DFT results

Rb3VSe4 [I-42m]
functional: DFT-PBE
cell volume per atom: 45.0 Å³ per atom

anti-ThCr2Si2-type Er₂BiO₂, external pressure of 8 GPa
functional: DFT-PBEsol
cell volume per atom: 17.7 Å³ per atom

KAgTe [P4/nmm, tetragonal], +1% strain applied along the [100] axis
functional: PET-MAD-S 1.6+D3(BJ) (machine-learned potential)
cell volume per atom: 29.5 Å³ per atom

Sc₄InN₅ [Immm, orthorhombic], +1.2% strain applied along the [001] axis
functional: PET-MAD-S 1.6 (machine-learned potential)
cell volume per atom: 11.6 Å³ per atom

TiCl4 [P2/c]
functional: PET-MAD-S 1.6+D3(BJ) (machine-learned potential)
cell volume per atom: 24.8 Å³ per atom
measured: TiCl4 (P21/c): volume 29.62 Å³/atom (150 K, diffraction)

TiRuIrAl [P4mm, tetragonal], -1% strain applied along the [110] axis
functional: PET-OMat-S (machine-learned potential)
cell volume per atom: 14.2 Å³ per atom

NaAgCl₂ [P4/mmm, tetragonal]
functional: DFT-PBEsol
cell volume per atom: 20.8 Å³ per atom

alpha-lithium metaaluminate, (0001) in-plane biaxial strain of +2%
functional: PBE+D3(BJ)
cell volume per atom: 8.3 Å³ per atom
measured: unstrained LiAlO2 (P41212): volume 10.43 Å³/atom (345 K, diffraction)

Bi₂Te₃ (bismuth(III) telluride) [R3̄m, rhombohedral], (0001) in-plane biaxial strain of +0.75%
functional: PET-OMat-S+D3(BJ) (machine-learned potential)
cell volume per atom: 34.0 Å³ per atom
measured: unstrained Bi2Te3 (R-3m): volume 33.95 Å³/atom (diffraction)

NiCu [Cmmm, orthorhombic]
functional: DFT-PBE
cell volume per atom: 11.4 Å³ per atom

Ga₂Al₂PAs₃ [Cm, monoclinic], +1% strain applied along the [100] axis
functional: MACE-MPA-0 (machine-learned potential)
cell volume per atom: 22.9 Å³ per atom

NbP (niobium monophosphide) [P6₃/mmc, hexagonal], starting from the NiAs-type structure
functional: DFT-PBE
cell volume per atom: 16.0 Å³ per atom

MoGeSi [I4mm, tetragonal]
functional: DFT-PBEsol
cell volume per atom: 14.1 Å³ per atom

orthorhombic Sr2Si [Pnma], -0.75% biaxial strain in the (010) plane
functional: DFT-PBE
cell volume per atom: 33.2 Å³ per atom
measured: unstrained Sr2Si (Pnma): volume 33.35 Å³/atom (diffraction)

CsGeI₃ (caesium germanium iodide) [R3m, rhombohedral]
functional: DFT (LDA)
cell volume per atom: 39.0 Å³ per atom
measured: volume 42.79 Å³/atom (293 K, diffraction)

1T-PdSe2 [P-3m1]
functional: DFT (LDA)
cell volume per atom: 18.8 Å³ per atom
measured: PdSe2 (Pbca): volume 21.20 Å³/atom (diffraction)

Ta₂Nb₂Mo₂C₃ [C2/m, monoclinic], (001) in-plane biaxial strain of +3%
functional: MACE-MPA-0 (machine-learned potential)
cell volume per atom: 14.0 Å³ per atom

Ba2TiPbO6 [P4/mmm]
functional: DFT-PBE
cell volume per atom: 14.7 Å³ per atom

perovskite gadolinium scandium oxide
functional: DFT-PBE
cell volume per atom: 12.8 Å³ per atom
measured: volume 12.47 Å³/atom (diffraction)

ScInN2 [R-3m], -0.8% biaxial strain in the (0001) plane
functional: PET-OMat-S (machine-learned potential)
cell volume per atom: 12.1 Å³ per atom

MgCdS₂ [P4/mmm, tetragonal]
functional: DFT (LDA)
cell volume per atom: 18.3 Å³ per atom

Al₂SeS [P3m1, trigonal]
functional: PBE+D3(BJ)
cell volume per atom: 22.9 Å³ per atom

BaCaHf2O6 [P4/mmm]
functional: DFT-PBE
cell volume per atom: 14.3 Å³ per atom

WZrS₃Se [P3m1, trigonal], (0001) in-plane biaxial strain of +1.2%
functional: PBE+D3(BJ)
cell volume per atom: 20.4 Å³ per atom